First-principles data

NaNbB₄ in Immm by DFT-PBE → formation energy -0.31 eV per atom
BaS·8H₂O in Amm2 by DFT-r2SCAN → density 2.42 g/cm³, energy above competing phases 38 meV/atom, cohesive energy 3.62 eV/atom
BaAl₂O₄ (barium aluminate) in P6₃22 by DFT-r2SCAN → volume 14.9 Å³ per atom; vs expt.: volume = 14.82 Å³/atom (diffraction)
WNiIr₂ in Pmma by DFT-r2SCAN → volume 13.6 Å³ per atom